Calculated properties

According to PBEsol on HSE06 bands + spin-orbit coupling, rutile GeO$_2$ [P4$_2$/mnm] (+0.8% axial strain in the [110] direction) has an electron mobility at 300 K (mean over directions) of 417.9 cm²/(V s), an electron mobility at 300 K (along the stress) of 369.2 cm²/(V s) and an electron mobility at 300 K (across the stress, on average) of 442.2 cm²/(V s).
At the GFN1-xTB (tight binding) level, η-Ti$_3$N$_2$ (pressure: 10 GPa) shows a volume of 10.4 Å³ per atom.
According to HSE06 hybrid DFT, Cs$_2$Ga$_2$BiAsO [Cm] has an energy of formation of -0.78 eV per atom.
At the PET-OMAD-S (machine-learned potential) level, BaCuAs [P6$_3$/mmc] shows a bulk modulus of 54 GPa.
At the r2SCAN meta-GGA level, CuInCl$_4$ [I$\bar{4}$] (remark: without LO-TO splitting) shows a top optical phonon of 311 cm⁻¹.
According to DFT-LDA, wurtzite-stannite MgCu$_2$SiSe$_4$ (-1.2% axial strain in the [010] direction) has a volume of 21.2 Å³ per atom. As measured, unstrained MgCu2SiSe4 (Pmn21) has a volume of 21.98 Å³/atom (293 K, diffraction).
According to r2SCAN meta-GGA, orthorhombic CuMgO2 [Cmme, no. 67] (+3% [010] uniaxial strain) has a volume of 9.4 Å³ per atom.
At the DFT (PBEsol) level, CaSn$_3$Se$_4$ [Pm$\bar{3}$m] (remark: doubtful) shows an energy of mixing from SnSe and CaSe in the Fm-3m structure of 12.56 meV/atom.
At the HSE06 hybrid DFT level, V2Pb [I4/mmm] shows a lowest optical phonon at the zone centre (negative if imaginary) of 145.6 cm⁻¹.
According to MACE-MPA-0 (machine-learned potential), K2SrCd2S4 [C2/m] has a lowest optical phonon at the zone centre (negative if imaginary) of 43.33 cm⁻¹.
At the PET-OMAD-S (machine-learned potential) level, PdSb$_2$ [Pnnm] (+1.2% axial strain in the [010] direction) shows a volume of 23.5 Å³ per atom. Experimentally, unstrained PdSb2 (Pa-3) has a volume of 22.45 Å³/atom (diffraction).
At the HSE06 hybrid DFT level, LiO$_2$Cl [Cmcm] shows a computed band gap of 4.57 eV.